Simulation summary

When monoclinic Li2ZrO3 is calculated with r2SCAN0, the volume is 10.0 Å³/atom.
When CaMg2 (P63/mmc) is calculated with PET-OMat (a learned potential that was trained on PBE), at its own relaxed structure and not DFT's, the volume is 28.2 Å³/atom. When it is measured, the volume is 28.62 Å³/atom (diffraction).
When monoclinic TlGaSe2 (C2/c, No. 15) is calculated with HSE06+D3 (remark: D3 may have made this false; it relaxed far from the starting structure), the volume is 28.1 Å³/atom. Experiment gives it a volume of 28.00 Å³/atom (diffraction).
We ran PBE on CrBr3 (R-3) and found that its volume is 31.9 Å³/atom. In the lab, it shows a volume of 25.74 Å³/atom (diffraction).